Simulation summary

## CuCr4GeS8 [F-43m]
hybrid DFT (HSE06) results
calculated Eg: 0.0 eV

## BiSbTe3 [P2/m]
GW (G0W0@r2SCAN) results
calculated Eg: 0.7 eV

## AgCu4F7 [Imm2]
hybrid DFT (HSE06) results
calculated Eg: 1.5 eV

## Rb2Bi(ClO4)5 [P-1]
DFT (r2SCAN) results
calculated Eg: 5.0 eV

## CuHgMn2O6 [C2/m]
r2SCAN+U results
calculated Eg: 1.2 eV

## SnNb2O6 [C2/c]
hybrid DFT (HSE06) results
calculated Eg: 2.5 eV
measured: band gap = 2.3 eV

## Mn12Ge5 [R32]
DFT (r2SCAN) results
calculated Eg: 0.0 eV

## C11H10N2O5 [P-1]
r2SCAN+rVV10 results
calculated Eg: 2.5 eV

## Sr4Ag2Mn3O8Se2 [I4/mmm]
hybrid DFT (HSE06) results
calculated Eg: 0.0 eV

## CsYTe2 [R-3m]
hybrid DFT (HSE06) results
calculated Eg: 1.9 eV

## Pa3PuO8 [Pm-3m]
hybrid DFT (HSE06) results
calculated Eg: 0.2 eV

## Cs2Sc2NpTe6 [C2/m]
hybrid DFT (HSE06) results
calculated Eg: 1.4 eV

## Sr11P10 [Immm]
hybrid DFT (HSE06) results
calculated Eg: 0.8 eV

## LaSeF [P6_3/mmc]
r2SCAN+rVV10 results
calculated Eg: 2.7 eV
measured: LaSeF (P4/nmm): band gap = 2.3 eV (powder, diffuse reflectance)

## K3Nd3P4S16 [C2/c]
hybrid DFT (HSE06) results
remark: 4f levels left out
calculated Eg: 3.4 eV

## SrTaF6 [R-3m]
hybrid DFT (HSE06) results
calculated Eg: 2.3 eV

## MnTl2SnPo4 [I-42m]
r2SCAN+rVV10 results
calculated Eg: 0.4 eV

## Rb4Ce3NpS8 [R-3m]
hybrid DFT (HSE06) results
calculated Eg: 2.0 eV

## EuBiVO5 [P-1]
hybrid DFT (HSE06) results
calculated Eg: 0.9 eV

## HfTiRh2Bi2 [Pm]
hybrid DFT (HSE06) results
calculated Eg: 1.2 eV

## Rb2PuI4Br2 [C2/m]
r2SCAN+rVV10 results
calculated Eg: 0.7 eV

## C7H7N2O8Pr [P-1]
hybrid DFT (HSE06) results
remark: 4f levels left out
calculated Eg: 4.4 eV

## Mg2NiF6 [P4_2/mnm]
hybrid DFT (HSE06) results
calculated Eg: 6.6 eV

## Ca2PdGe2 [C2/m]
DFT (r2SCAN) results
calculated Eg: 0.0 eV